Within DFT (r2SCAN), GeBi2Se2Te2 (space group R-3m) (remark: doubtful: it includes the strain energy of another functional's geometry) is found to have a formation energy of 0.0 eV/atom.
Nb2CN(11-20) surface (space group P-6m2) (film thickness 4.5 Å) was studied in DFT-PBEsol, where its density of states within about 0.2 eV of the Fermi level equals 0.737 states/eV per atom.
As measured, SrF2 (Fm-3m) has an ionisation energy of 10.96 eV (printed as work function, Fermi energy plus half the gap). cubic SrF2(110) surface (space group Fm-3m) (film thickness 10.4 Å) was studied in DFT (r2SCAN), where its ionization energy equals 6.8 eV.
Within DFT (LDA), ZnInAlO4 (space group Imma) is found to have a volume of 11 Å³/atom.
Within HSE06@PBE, the (100) surface of HfO2 (space group Pca21) (5.2 Å film) is found to have an ionization energy of 8.7 eV.
In5NP2As2(11-20) surface (space group R3m) (film thickness 6.2 Å) was studied in DFT-PBE, where its mean distance to the nearest neighbour equals 2.466 Å, its distance between the film's outermost nuclei equals 4.983 Å and its shortest distance between two atoms equals 2.102 Å.
Within r²SCAN+D4, a 2D form of In6TeSe3S2 (remark: doubtful: it includes the strain energy of another functional's geometry) is found to have an energy of mixing from In3Se2S and In3Te2S as such sheets of -1.985 meV/atom.
Within DFT-PBEsol, In6Ga6AsP2Sb9 (space group P1) is found to have a theoretical band gap of 0.0 eV.
When CuCl (F-43m) is measured, the volume is 19.90 Å³/atom (diffraction). Within DFT-PBE, zinc-blende CuCl is found to have a volume of 20 Å³/atom.
Bi_{Sn} (site 2 of 2) in Pb2Sn4Se3Te3 (space group P2/m) (on 1 of 8 sublattice sites) was studied in DFT-PBE (remark: doubtful: the cells may differ in a second way, such as a distortion that only some of them made, so their differences needn't come from the stated change), where its substitution energy equals 0.6 eV.
Measurements on Zr (β (bcc), Im-3m) find a vacancy formation energy of 1.75 eV. Neutral Va_{Zr} in hexagonal close-packed Zr (36-atom supercell, referenced to the pure elements) was studied in MACE-MPA-0 (machine-learned potential), where its formation energy equals 2.3 eV.
The (0001) surface of Ag3Cd (space group P63/mmc) (4.7 Å film) was studied in DFT-PBEsol, where its work function equals 4.6 eV.
Within DFT-PBE, Cs3HBr2 (space group P-6m2) is found to have a lattice constant a of 4.875 Å, a lattice constant c of 13.21 Å, a density of 3.416 g/cm³, a mean distance to the nearest neighbour of 3.539 Å and a shortest distance between two atoms of 3.431 Å.
A 2D form of Sb2O2BrI (space group P4mm) (2 monolayers) was studied in DFT (LDA), where its mean electron effective mass equals 0.23 m_e.
Within PBE+D3(BJ), BiSbTe3 (space group R3m) (remark: doubtful: the gap is so narrow that the bands may be crossed or inverted) is found to have a theoretical smallest direct gap of 0.087 eV.
Within DFT-PBE, a (100) film of ZrO2 (about 8 Å thick, with S for the outermost O) is found to have an ionization energy of 6.5 eV.
Ga3BP4 (space group P-43m) was studied in DFT-PBEsol, where its bulk modulus equals 99 GPa.
B19 MoIr(110) surface (space group Pmma) (film thickness 10.6 Å) was studied in DFT-PBE, where its work function equals 4.5 eV.
Within MACE-MPA-0 (machine-learned potential), Sr2HfGeO6 (space group Fm-3m) is found to have a volume of 13 Å³/atom.
CaMg3F8 (space group Immm) was studied in PET-MAD-S 1.6+D3(BJ) (machine-learned potential), where its energy of mixing from MgF2 and CaF2 in the P42/mnm structure equals 34.31 meV/atom.
Within DFT (r2SCAN), NiW(110) surface (space group P4/mmm) (film thickness 7.5 Å) is found to have a density of states within about 0.2 eV of the Fermi level of 0.893 states/eV per atom.
Within DFT (LDA), chalcopyrite CuInSe2(110) surface (film thickness 6.1 Å) is found to have a surface energy of 0.5 J/m2.
Within DFT-PBE, a neutral Y interstitial in YSe (space group I4/mmm) (under -2% of biaxial strain in the (001) plane, 32-atom cell) is found to have a density of states within about 0.4 eV of the Fermi level of 0.493 states/eV per atom.
A sheet of NiIBr was studied in hybrid DFT (HSE06), where its theoretical band gap equals 2.3 eV.
Within HSE06@PBE, Rb6IBr5 (space group C2/m) is found to have a theoretical band gap of 4.8 eV.
InGaAlP3(11-20) surface (space group P3m1) (film thickness 8.0 Å) was studied in DFT-PBE, where its ionization energy equals 5.5 eV.
Fe_{Ni} in CoNiSi4 (space group P4/mmm) (on 1 of 4 sublattice sites) was studied in DFT (LDA), where its density of states within about 0.4 eV of the Fermi level equals 0.272 states/eV per atom.
When undoped HgO (Pnma) is measured, the band gap is 2.21 eV (300 K). Within DFT (LDA), Ga_{Hg} in montroydite (HgO) (space group Pnma) (on 1 of 16 sublattice sites) is found to have a theoretical widest gap near the Fermi level of 0.804 eV and a theoretical gap between filled and empty levels of 0.000 eV.
Within DFT-PBE, Mn_{Ge} (site 1 of 2) in R8 Ge (+2.4% equibiaxial strain parallel to (0001), Mn doping level 12.5%) is found to have a mean distance from the doped site to its 4 nearest neighbours of 2.449 Å and a change in volume per atom of -19.43 %.
Within PBEsol+D3, AgBiPCl (space group R3m) is found to have a formation energy of -0.3 eV/atom.
Sr2AgO4(001) surface (space group I4/mmm) (film thickness 18.7 Å) was studied in WC (remark: doubtful), where its density of states within about 0.2 eV of the Fermi level equals 0.179 states/eV per atom.
Neutral Va_{Ge} (site 5 of 9) in Ge9Sn (space group R3m) (supercell of 30 atoms, under tin-rich conditions) was studied in PET-OMAD-S (machine-learned potential), where its formation energy equals 2.3 eV.